Calculated properties

crystal, symmetry, theory, volume per atom [Å³/atom], lab value
orthorhombic LiNiTiO4, Imma, r2SCAN+U, 10.1, -
orthorhombic Os2Ge3, Pbcn, r²SCAN, 15.4, volume = 14.96 Å³/atom (diffraction)
cubic Hf6Fe16Si7, Fm-3m, r²SCAN, 13.2, -
Fe4Ni5Zn, Pmmm, r²SCAN, 11.3, -
β-dizinc pyrophosphate, -, HSE, 10.9, "Zn2P2O7 (C2/c): volume = 11.02 Å³/atom (350 K, diffraction)"
Cd3ZnS4, I-42m, r2SCAN+rVV10, 23.5, -
B2 LiAg, -, r²SCAN, 15.6, volume = 15.90 Å³/atom (diffraction)
cubic La3BiO6, I2_13, r²SCAN, 18.2, -
tetragonal CuZn2AlS4, I-4, r2SCAN+rVV10, 18.8, -
Zr2NiGe2, C2/m, r²SCAN, 16.9, -
rhombohedral CuNbO3, R-3, r²SCAN, 11.4, CuNbO3 (C2/m): volume = 13.54 Å³/atom (diffraction)
Ti3Ni4P4, Immm, r²SCAN, 12.3, -
hexagonal ThAuSi, P-6m2, r²SCAN, 22.3, volume = 21.81 Å³/atom (diffraction)
Li3ErI6, C2, r2SCAN+rVV10, 32.5, -
orthorhombic Ti3Bi, Cmcm, r²SCAN, 18.8, -
orthorhombic BaPd5Sn3, Cmcm, r²SCAN, 21.7, -
Hf4GeSi3, P21/m, r²SCAN, 17.2, -
rhombohedral HgIn2Te2, R-3m, r2SCAN+rVV10, 36.9, -
orthorhombic MgV2O5, Cmcm, HSE, 12.6, -
trigonal Y3C2, P-3m1, rev-vdW-DF2, 20.5, -
K2Ag2In, Immm, r²SCAN, 31.1, -
tetragonal MoPt, P4/mmm, r²SCAN, 15.2, -
orthorhombic Ag2CrO4 (disilver chromate), Pnma, r²SCAN, 13.7, volume = 13.99 Å³/atom (diffraction)
rhombohedral ordered Hg0.5Cd0.5Te0.5S0.5, R3m, r2SCAN+rVV10, 29.7, -
orthorhombic Mg3Nb2O8, Cmce, PBE0, 12.0, -
orthorhombic NbTe3, Cmcm, r2SCAN+rVV10, 26.8, -
tetragonal Na2BeSnS4, I-4, HSE, 22.6, -
trigonal Bi2NiO6, P-31m, r2SCAN+U, 12.6, -
chalcopyrite magnesium germanium diarsenide, -, r²SCAN, 24.6, -
monoclinic ZnInGaO4 (IGZO), P2_1/m, HSE, 11.7, -
Na2Er2B2SeO10, P21/c, r²SCAN, 11.3, -
LaCuGaGe, Cmcm, r²SCAN, 20.0, -